Computed values

Formula	Symmetry	System	Functional	Remark	Result	measured
anatase titanium(IV) oxide	-	biaxially strained by +2% in the (001) plane	DFT (PBEsol)	-	V/N 11.5 Å^3/atom	unstrained TiO2 (I41/amd): volume 11.37 Å³/atom (298 K, diffraction)
cubic perovskite lithium strontium hydride	-	-	GW (G₀W₀@PBEsol)	-	computed direct band gap 4.695 eV	-
Hg2Li4NiSn	R3m, No. 160	-	PET-OMat-S (machine-learned potential)	-	V/N 16.8 Å^3/atom	-
GeHfSi7Ti7	Pm, No. 6	pressure: 4.5 GPa	DFT (PBEsol)	-	V/N 14.6 Å^3/atom	-
ordered In0.25Ga0.75P	P3m1, No. 156	keeping the InGa3As4 lattice	DFT (PBEsol)	-	conduction-band effective mass 0.04 m_e	-
AlCu	P4/mmm	-	DFT (PBE)	-	a-axis lattice constant 2.861 angstrom; cell length c 3.303 angstrom; ρ 5.561 g/cm³; mean nearest-neighbor separation 2.611 angstrom	AlCu (body-centered orthorhombic): density 5.13 g/cm³
Tl3AsSe3	R3m	-	PBE0@PBE	-	computed direct band gap 1.903 eV	band gap 1.3 eV
Ca3CoNb2O9	P1, No. 1	-	PBE+U	-	highest spin magnetic moment among all atomic sites 2.720 μB	-
vacancy-ordered double perovskite cesium hexachlorostannate(IV)	-	-	DFT (PBEsol)	-	Hill-averaged shear modulus G_H 6.11 GPa; VRH-averaged elastic modulus E 15.48 GPa; stiffness matrix element C11 17.22 GPa; stiffness matrix element C12 7.93 GPa; stiffness matrix element C44 7.34 GPa	-
Cl3Co2N3Sc2	P-6m2, No. 187	-	SevenNet-l3i5 (machine-learned potential)	not the ground state; without LO-TO splitting	highest phonon wavenumber at q = 0 (without LO–TO splitting) 722 1/cm	-
ordered Zr0.25Ti0.75O2	C2/m, No. 12	pressure: 6 GPa	MACE-MPA-0 (machine-learned potential)	-	V/N 11.0 Å^3/atom	-
CaNi2Se4	Fd-3m	on the lattice of CaMn2Se4	DFT (PBE)	-	computed bandgap energy 0.00 eV	-
tetragonal zirconium oxide	-	strained +3% in shear between [001] and [100]	rigid-ion Morse (force field)	doubtful: this method may have relaxed the cell to another structure than the given one	strain energy 3.436 meV atom⁻¹; shear stress component 3.320 GPa	-
AgAlF6Mn	P42nm, No. 102	-	r2SCAN meta-GGA	-	highest spin magnetic moment among all atomic sites 4.640 μB	-
C3SiTaTi7	Cm, No. 8	-	PET-OMAD-S (machine-learned potential)	-	wavenumber of the lowest-lying optical phonon at the Brillouin zone centre (negative if imaginary) 58.15 1/cm	-
Co3Fe	P-3m1	-	DFT (PBE)	doubtful	DOS within ~0.2 eV of E_F 1.109 states/eV per atom	-
periclase (magnesium monoxide)	-	+0.75% strain applied along the [110] axis	GW (G₀W₀@PBE)	-	computed bandgap energy 6.80 eV	unstrained MgO (Fm-3m): band gap 7.7 eV (direct, optical)
C3Nb2Ta	Immm, No. 71	biaxially strained by +2% in the (001) plane	DFT-LDA	-	longest center-to-vertex distance in the Ta coordination polyhedron 2.255 angstrom; ε_zz (z normal to the (001) plane) -1.184 %	-
Ag2Cl3K	Immm, No. 71	keeping the KNa2Cl3 lattice	PBE0	-	computed direct band gap 3.933 eV	-
MoSSe	P63mc, No. 186	-	HSEsol	-	computed bandgap energy 1.18 eV	MoSSe (P3m1): optical gap 1.68 eV (film, 1 layer, photoluminescence)
α-elemental gallium	-	-	DFT (PBEsol)	-	DOS within ~0.2 eV of E_F 0.219 states/eV per atom; mean Fermi velocity ⟨v_F⟩ 7.952 10⁵ m/s	-
C2SiTa	P3m1, No. 156	-	PET-OMat-S (machine-learned potential)	-	V/N 12.4 Å^3/atom	-
rutile SnO2	P42/mnm	-0.8% biaxial strain in the (001) plane	revTPSS	-	V/N 12.2 Å^3/atom	unstrained SnO2 (P42/mnm): volume 11.92 Å³/atom (diffraction)
In4P2AsSb	Cm	-	r2SCAN meta-GGA	-	E_form -0.31 eV/atom	-